First-principles data

RbCdTlCl6 (No. 149) by DFT (PBEsol) -> bulk modulus K 15 GPa
ZnS (P63mc), +3% biaxial strain in the (0001) plane, other dimensions held by DFT (PBEsol) -> calculated minimum direct band gap 1.755 eV [expt.: unstrained ZnS (F-43m): band gap 3.7 eV (295 K, optical transmission)]
Na2FeBr4 (No. 65) by HISS -> mean atomic volume 29 Å³/atom
CaTiO3 (No. 148) by GW (G0W0@r2SCAN) -> calculated E_gap 5.8 eV [expt.: CaTiO3 (Pnma): band gap 3.5 eV (powder)]
AuC2N3 (No. 63) by MS1 (remark: doubtful: it includes the strain energy of another functional's geometry) -> enthalpy of formation 0.5 eV atom⁻¹
YPd6Ga (No. 123) by MACE-MPA-0 (machine-learned potential) (remark: without LO-TO splitting) -> highest optical phonon frequency at Γ 185 cm^-1
ordered Hg0.2Cd0.8Se (No. 160) by r2SCAN meta-GGA -> frequency of the lowest Γ-point optical mode (negative values denote imaginary frequencies) 19.17 cm^-1, Tr(κ_L)/3 at 300 K 1.948 W/(m·K), basal-plane (⊥ c) lattice thermal conductivity at T = 300 K 2.259 W/(m·K), isotropic average of the lattice thermal conductivity tensor at 300 K in the absence of isotopic disorder 1.972 W/(m·K)
Ta8AlGaGe2 (No. 89), biaxially strained by -2.4% in the (001) plane by HISS+SOC -> mean atomic volume 16 Å³/atom
LaYPt2 (Amm2), +0.8% biaxial strain in the (001) plane by r2SCAN meta-GGA (remark: without LO-TO splitting) -> highest optical phonon frequency at Γ 151 cm^-1
YAgS2 (No. 113) by DFT (PBEsol) (remark: without LO-TO splitting) -> highest optical phonon frequency at Γ 324 cm^-1
BaMn2Sn2 (I4/mmm) by SCAN+rVV10 -> net magnetization 0.0 μB/atom
ScAsO3 (R3m), on the lattice of YAsO3 by r2SCAN meta-GGA (remark: doubtful: two programs disagree under PBEsol) -> static dielectric constant κ 30
AgCuZn2 (Pmmn), on the lattice of PdCuZn2 by DFT (PBEsol) -> EPC constant λ 0.321, average distance an electron travels between collisions at 300 K 18.59 nm
Ti3Co2Ir3 (No. 189), -3.6% [0001] uniaxial strain, lateral dimensions fixed by HISS -> electronic DOS in a window of about ±0.2 eV centered on the Fermi energy 0.658 states/eV per atom, strain energy 24.34 meV atom⁻¹, uniaxial stress (+ tensile, − compressive) -17.21 GPa
MgAl2Se4 (No. 111) by DFT-LDA -> average electron effective mass 0.23 mₑ
CaZn3Se3Te (No. 160) by HSE06 hybrid DFT -> enthalpy of formation -1.0 eV atom⁻¹